compound  symmetry  system  method  remark  result  lab value
C₂₂H₁₂S₄  P1̄  -  r2SCAN+D3(BJ)  -  lattice constant a 5.900 Å; lattice constant b 7.768 Å; lattice constant c 18.07 Å; density 1.645 g/cm³; mean distance to the nearest neighbour 1.232 Å  a = 5.929, b = 7.85, c = 18.07 Å (single crystal, 93.2 K, single-crystal X-ray diffraction, on the paper's own axes)
C₄Cl₃CoO₄Si  R3  -1.5% uniaxial strain along [11-20]  rVV10  -  energy relative to the unstrained cell 0.070 meV/atom; uniaxial stress, positive in tension -0.078 GPa  -
B₅AlN₄P₂  R3  -  DFT-LDA  -  hole mass (harmonic mean over directions) 0.875 m_e  -
Pt₄Te  P4̄2₁c  -  PET-OMat-S (machine-learned potential)  -  volume 18 Å³ per atom  -
CoNi₂CuSn₄  P3m1  -  hybrid DFT (HSE06)  -  volume 17 Å³ per atom  -
CaCuAsF  P4/nmm  -0.5% uniaxial strain along [100]  r2SCAN+D3(BJ)  -  density of states within about 0.2 eV of the Fermi level 0.352 states/eV per atom; energy relative to the unstrained cell -0.023 meV/atom; uniaxial stress, positive in tension -0.369 GPa  -
PuGa₂  P6/mmm  -  DFT (PBEsol)  -  density of states within about 0.2 eV of the Fermi level 2.009 states/eV per atom; mean Fermi velocity 1.426 10⁵ m/s; spin polarisation near the Fermi level 69.83 %; largest spin moment on one atom 5.014 μB  -
TiPd6Bi  P4/mmm  -  BEEF-vdW  -  volume 17 Å³ per atom  -
Sc₄ZrLi₅  P4/mmm  -  DFT (PBEsol)  -  bulk modulus 41 GPa  -
NbV₃Ge₈  Immm  -  PET-OMat-S (machine-learned potential)  -  formation energy -0.1 eV per atom  -
bismuth(III) sulfide (Bi₂S₃)  P2₁/m  -  DFT (r2SCAN)  -  onset of strong absorption (10 per μm) 2.228 eV; reflectance at 589 nm 38.07 %; refractive index at 589 nm 4.200; extinction coefficient at 589 nm 0.298; refractive index at 193 nm 1.011; extinction coefficient at 193 nm 1.554  -
La₂Fe₂O₃S₂  I4/mmm  -2.4% uniaxial strain along [110]  PET-OMat-S (machine-learned potential)  -  energy relative to the unstrained cell 4.721 meV/atom; uniaxial stress, positive in tension -3.702 GPa  -
Cs₂HfO₃  Cmcm  -  DFT (PBEsol)  -  energy relative to the P21/c structure -98.18 meV/atom  -
RuIr₂Ge  Fm3̄m  -  PET-OMat-S (machine-learned potential)  without LO-TO splitting  highest zone-center phonon frequency 152 cm⁻¹  -
Y₂ZnMnO₆  C2/m  spins alternating (001) planes  hybrid DFT (HSE06)  -  calculated band gap 3.5 eV  -
Sc2Sn  P4/nmm  -  DFT (PBEsol)  -  density of states within about 0.2 eV of the Fermi level 0.823 states/eV per atom  -
C₄H₁₆B₅NO₁₁  P1  -0.75% biaxial strain in the (001) plane  rVV10  doubtful: the cell isn't fully relaxed  mean electron effective mass 0.72 electron masses  -
Ca₂Ir₂Al₇Cd  P2/m  on the lattice of Ba2Ir2Al7Cd  DFT (PBEsol)  -  calculated band gap 0.0 eV  -
BaEuAg₂Cu₂Ge₄  C222  +1% uniaxial strain along [001]  CHGNet 0.3.0 (machine-learned potential)  -  energy relative to the unstrained cell 0.114 meV/atom; uniaxial stress, positive in tension 0.184 GPa  -
Cs₂KMoF₆  Fm3̄m  -  DD-r2SCANH  -  calculated band gap 7.1 eV  -
UNi₂B₂C  I4/mmm  +1.5% uniaxial strain along [110]  BEEF-vdW  -  net magnetic moment 0.0 μB per atom  -
BiSbS₄  P1̄  -  HSE06+D3  doubtful: the cells may differ in a second way, such as a distortion that only some of them made, so their differences needn't come from the stated change  calculated band gap 1.6 eV  -
Hf2Nb3MoN6  Amm2  -  DFT (r2SCAN)  -  formation energy -1.3 eV per atom  -
Hf₂Mn₃Fe  R3̄m  +2.25% biaxial strain in the (10-10) plane  DFT (PBEsol)  -  spin polarisation near the Fermi level 4.97 %; largest spin moment on one atom 1.539 μB; mean in-plane stress, positive in tension 6.185 GPa  -